Simulation summary

According to DFT-HSE06, WZrSe$_{2}$Te$_{2}$ (space group P-3m1) has a density of states within about 0.2 eV of the Fermi level of 0.302 states/eV per atom.

At the PET-OMat-S (machine-learned potential) level, Hg$_{2}$Zn$_{3}$S$_{4}$Te (space group Imm2) (remark: without LO-TO splitting) shows a top optical phonon of 282 cm-1.

According to DFT (LDA), YNaGe2S4 (space group P2/m) has a volume of 20.0 Å³/atom.

According to TASK, GaAgSTe (space group Ima2) (under an applied pressure of 4.5 GPa) has a mean electron mass of 0.28 m_e.

According to DFT-r2SCAN, FeY$_{2}$O$_{4}$ (space group I4/mmm) has a density of states within about 0.2 eV of the Fermi level of 0.240 states/eV per atom, a spin polarisation near the Fermi level of -53.02 % and a largest spin moment on one atom of 3.088 μB.

According to PET-OMat-S (machine-learned potential), SiGe$_{4}$ (space group R-3m) (under an applied pressure of 3 GPa) has a volume of 22.1 Å³/atom.

At the HSE06+D3 level, CaAgTeBr (space group R-3m) shows a mean electron mass of 0.26 m_e.

At the optB88-vdW level, C7H4BrNS (space group P21) (remark: doubtful) shows a hole mass (harmonic mean over directions) of 5.352 m_e.

At the BLYP level, PbHg2Te3 (space group P-3m1) shows a density of states within about 0.2 eV of the Fermi level of 0.350 states/eV per atom.

According to SevenNet-0 (machine-learned potential), NbRb$_{2}$O$_{3}$F (space group I4mm) has an energy of formation of -2.50 eV/atom.

According to OFR2, NiB$_{4}$ (space group R-3m) ((0001) plane strained biaxially by +0.8%) has a computed band gap of 0.00 eV.

At the r²SCAN+D3(BJ) level, SnV$_{2}$ZrSe$_{8}$ (space group P-3m1) (non-spin-polarized) shows a volume of 22.8 Å³/atom.

At the PET-OMat-S (machine-learned potential) level, IrNi6AgAl8 (space group Cmmm) shows a volume of 12.8 Å³/atom.

At the DFT-HSE06 level, AlNiCeSi$_{3}$ (space group Cmcm) (remark: doubtful: it relaxed to a cell whose proportions differ from the given one's by over 8%) shows a density of states within about 0.4 eV of the Fermi level of 0.375 states/eV per atom.

According to r²SCAN+D3(BJ), WPt6Ti5 (space group Cmmm) has a density of states within about 0.4 eV of the Fermi level of 0.754 states/eV per atom.

According to DFT-r2SCAN, ZnMgGeSiAs$_{4}$ (space group I-4) (uniaxial [110] strain of +2.4%) has an energy relative to the unstrained cell of 3.633 meV/atom and a uniaxial stress, positive in tension of 2.068 GPa.

According to DFT-PBEsol, GaAl4N2P3 (space group I-4m2) has an energy of formation of -0.66 eV/atom.

According to DFT-r2SCAN, NbSn3S5Se3 (space group Cm) (at 2 GPa) has a volume of 23.7 Å³/atom.

At the TM level, Heusler Co$_{2}$MnSi ((001) plane strained biaxially by -2.4%) shows a volume of 10.6 Å³/atom. Experimentally, unstrained Co2MnSi (Fm-3m) has a volume of 11.09 Å³/atom (diffraction).

According to r²SCAN+D4, C$_{10}$H$_{12}$P$_{2}$O$_{4}$ (space group P-1) has a mean electron mass of 1.57 m_e.

At the AM05 level, Al$_{2}$Ga$_{3}$P$_{4}$As (space group R3m) shows a computed smallest direct gap of 1.451 eV.

According to DFT-HSE06, Fe$_{3}$LaO$_{4}$ (space group Pm-3n) has a volume of 12.5 Å³/atom.

According to DFT-HSE06, CuNi (space group Pm-3m) (remark: doubtful: it includes the strain energy of another functional's geometry) has an energy of formation of 0.18 eV/atom.

According to MACE-MPA-0+D3(BJ) (machine-learned potential), Sn$_{2}$Y$_{2}$Ba$_{2}$O (space group I4/mmm) has a shear modulus (Hill average) of 27.40 GPa, a Young's modulus (Hill average) of 67.92 GPa, an elastic constant C11 of 87.25 GPa, an elastic constant C12 of 38.93 GPa, an elastic constant C13 of 19.37 GPa and an elastic constant C33 of 68.59 GPa.

At the evGW0@r²SCAN level, BaSrLaNbO6 (space group Cm) shows a computed band gap of 5.11 eV.

At the HSE06+D3 level, ZrS2I2 (space group P-1) (+1.5% biaxial strain in the (001) plane) shows a lattice constant a of 7.277 Å, a lattice constant b of 7.294 Å, a lattice constant c of 8.024 Å, a density of 4.185 g/cm³, a mean distance to the nearest neighbour of 2.518 Å and a shortest distance from Zr to its first shell of neighbours of 2.583 Å.

At the DFT-r2SCAN level, SrNb2O6 (space group P-31m) (-0.8% biaxial strain in the (0001) plane) shows a volume of 14.3 Å³/atom. In experiments on unstrained SrNb2O6 (P21/c), the volume is 13.18 Å³/atom (diffraction).

At the DFT-PBEsol level, Mg$_{3}$Co$_{4}$Ge (space group P4/mmm) (under an applied pressure of 10 GPa) (remark: doubtful) shows a density of states within about 0.2 eV of the Fermi level of 0.889 states/eV per atom and a largest spin moment on one atom of 0.420 μB.

According to DFT-HSE06, SnZr$_{3}$HfO$_{10}$ (space group R3m) (remark: doubtful: it includes the strain energy of another functional's geometry) has an energy of formation of -3.18 eV/atom.

At the PET-OMAD-S (machine-learned potential) level, Sc5PdGe4 (space group P4/mmm) shows an energy of formation of -0.74 eV/atom.

At the DFT-PBEsol level, Hg$_{2}$Cd$_{2}$S$_{3}$Se (space group Pm) ((010) plane strained biaxially by -1.5%) shows an energy relative to the unstrained cell of 3.089 meV/atom and a mean in-plane stress, positive in tension of -1.216 GPa.

According to DFT-r2SCAN, AlPt$_{3}$ (space group I4/mmm) has a density of states within about 0.2 eV of the Fermi level of 0.909 states/eV per atom and a mean Fermi velocity of 3.196 10⁵ m/s.